Calculated properties

## FeNbF₆ [Fm3̄m, #225], P = 3 GPa
r2SCAN results
remark: doubtful: the run may have ended in a false, metastable or unconverged electronic or spin state
N(E) within ~0.2 eV of EF: 0.564 states/eV per atom
spin polarization P close to the Fermi level: -100 %

## NbTi₂SSe₅ [P3m1, #156]
vdW-DF-cx results
N(E) within ~0.2 eV of EF: 0.454 states/eV per atom

## TiAu₄ [I4/m, #87], [100] axis strained uniaxially by +1%
HISS results
N(E) within ~0.2 eV of EF: 0.284 states/eV per atom
strain energy Es: 0.349 meV atom⁻¹
longitudinal stress in uniaxial tension (+) or compression (−): 0.746 GPa

## Ti2ZrRuN4 [P-6m2], at 3 GPa
optB88-vdW results
N(E) within ~0.2 eV of EF: 0.680 states/eV per atom

## HfTi5C4 [P3m1], at 12 GPa
OFR2 results
N(E) within ~0.2 eV of EF: 0.325 states/eV per atom

## V₄CrMn [P4/mmm, #123], +2.4% biaxial strain in (100), no Poisson relaxation
r2SCAN results
N(E) within ~0.2 eV of EF: 0.855 states/eV per atom
⟨σ∥⟩ (tension positive): 11.55 GPa

## LuFeGa₅ [P4/mmm, #123]
OFR2 results
N(E) within ~0.2 eV of EF: 0.428 states/eV per atom

## V₂PdAu [P4/mmm, #123]
r2SCAN+SOC results
N(E) within ~0.2 eV of EF: 1.000 states/eV per atom
Fermi-surface average of vF: 2.960 10⁵ m/s

## ZnGa₃ [P4/mmm, #123]
PBEsol results
N(E) within ~0.2 eV of EF: 0.395 states/eV per atom
Fermi-surface average of vF: 11.95 10⁵ m/s

## Ti5Ir [P4/mmm]
vdW-DF3-opt2 results
N(E) within ~0.2 eV of EF: 1.267 states/eV per atom

## SrCaAu₂Ga₂ [P3̄m1, #164], [0001] axis strained uniaxially by -1%
PBEsol+D3(BJ)+SOC results
remark: doubtful: the k-mesh, or the interpolation on it, may be too coarse
N(E) within ~0.2 eV of EF: 0.563 states/eV per atom

## WRu₅Al₄ [P4/mmm, #123]
r2SCAN results
N(E) within ~0.2 eV of EF: 0.704 states/eV per atom

## CaLaGaGe [Amm2, #38]
r2SCAN results
N(E) within ~0.2 eV of EF: 0.401 states/eV per atom
Fermi-surface average of vF: 3.442 10⁵ m/s
isotropic shear modulus μ (Hill approximation): 35.97 GPa
Hill-averaged Young's modulus: 88.62 GPa
Hill-averaged Poisson ratio: 0.232
longitudinal acoustic velocity (polycrystalline average): 4.523 km/s

## Sn₃Te₄ [R3̄m, #166]
LDA results
N(E) within ~0.2 eV of EF: 0.549 states/eV per atom

## Cu₂Te [Cmcm, #63], -1% (010) biaxial strain
HSE06+D3(BJ) results
N(E) within ~0.2 eV of EF: 0.311 states/eV per atom

## LuB2C2 [P4/mbm], +4.5% shear strain between [110] and [001]
PBEsol results
N(E) within ~0.2 eV of EF: 0.150 states/eV per atom
strain energy Es: 5.067 meV atom⁻¹
shear stress σs: 3.966 GPa

## Zr₃Nb₂C₄ [C2/m, #12]
MS-B86bl results
N(E) within ~0.2 eV of EF: 0.294 states/eV per atom

## TaNiSi2 [Cmcm]
optB86b-vdW results
N(E) within ~0.2 eV of EF: 0.479 states/eV per atom

## Hf8Ni [I4/mmm]
AM05 results
N(E) within ~0.2 eV of EF: 1.506 states/eV per atom

## YSc₂Pd₃ [P4/mmm, #123], -0.8% (001) biaxial strain
PBEsol results
N(E) within ~0.2 eV of EF: 0.673 states/eV per atom
⟨σ∥⟩ (tension positive): -1.573 GPa

## URhGa₅ [P4/mmm, #123]
HSE06 results
N(E) within ~0.2 eV of EF: 0.337 states/eV per atom

## hexagonal close-packed Li
HSE06 results
N(E) within ~0.2 eV of EF: 0.415 states/eV per atom
Fermi-surface average of vF: 9.486 10⁵ m/s
isotropic shear modulus μ (Hill approximation): 5.63 GPa
Hill-averaged Young's modulus: 14.82 GPa
C11: 23.42 GPa
C12: 12.68 GPa
experiment: Li (bcc, Im-3m): shear modulus = 4.3 GPa, Young's modulus = 11.7 GPa

## HfPd₂NiGe₂ [P4̄m2, #115]
AM05 results
N(E) within ~0.2 eV of EF: 0.680 states/eV per atom

## FeAu [Pm3̄m, #221]
rSCAN results
remark: not the ground state
N(E) within ~0.2 eV of EF: 1.393 states/eV per atom
spin polarization P close to the Fermi level: -82.11 %
maximum local spin moment: 3.188 μB
experiment: FeAu (P4/mmm): ordered moment = 2.5 μB (film, for Fe)